Simulation summary

Task: estimate the GGA-PBEsol result for Sn substituting for Ti in rock salt titanium mononitride (Fm-3m, No. 225) (1 in 16).
Answer: ΔE_sub 6.59 eV

Q: What does PBE+D3 give for rhombohedral ZnMgSi2O6 (R3, No. 146)?
A: The E_f is -2.61 eV/atom.

Task: estimate the GGA-PBEsol result for orthorhombic barium nickel fluoride (BaNiF4) (Cmc2_1, No. 36).
Answer: a 4.136 Å, length of lattice vector b 14.37 Å, c lattice constant 5.759 Å, volumetric mass density 5.279 g/cc, avg. NN distance rNN 2.081 Å and average nearest-neighbor distance around Ni (CN = 6) 2.008 Å
As measured, it has a = 4.159, b = 14.492, c = 5.808 Å (296 K, diffraction, on the paper's own axes).

Q: What does WC give for the (1 0 0) tetragonal SnMnGe surface (P4/nmm, No. 129) (6.5 Å film) (remark: not the ground state; doubtful: it includes the strain energy of another functional's geometry)?
A: The specific surface energy is 0.89 J m-2.

Q: What does GGA-PBEsol give for the (111) surface of Nb (Im-3m) (8.5 Å film)?
A: The specific surface energy is 2.66 J m-2.
In experiments on Nb (Im-3m), the mean surface energy is 2.1 J/m² (high temperature, printed temperature unit doubtful).

Q: What does PET-MAD-S 1.6+D3(BJ) (machine-learned potential) give for the (0 1 0) monoclinic Sb2STe2 surface (C2/m, No. 12) (6.2 Å film)?
A: The specific surface energy is 0.49 J m-2.

Task: estimate the LDA result for orthorhombic PtCs2Cl3F3 (Fmm2, No. 42).
Answer: E_f -1.92 eV/atom

Q: What does GGA-PBE give for a neutral native Pt interstitial in cubic PtSrSi (P2_13, No. 198) (24-atom cell)?
A: The largest host-atom relaxation distance is 0.632 Å.

Q: What does LDA give for ZrSSe (P3m1)?
A: The calculated min. direct gap is 1.117 eV.

Task: estimate the GGA-PBEsol result for monoclinic AlIn4P4As (Cm, No. 8).
Answer: a 7.147 Å, length of lattice vector b 4.127 Å and c lattice constant 17.04 Å

Task: estimate the HSE result for the (0001) A-type scandia surface (11.1 Å film).
Answer: calculated min. direct gap 5.686 eV
Experimentally, bulk Sc2O3 (Ia-3) has a band gap of 6.3 eV.

Task: estimate the optB88-vdW result for a neutral native C interstitial in rhombohedral WTi7C4 (R3m, No. 160) (24-atom cell).
Answer: electronic DOS in a window of about ±0.4 eV centered on the Fermi energy 0.520 states/eV per atom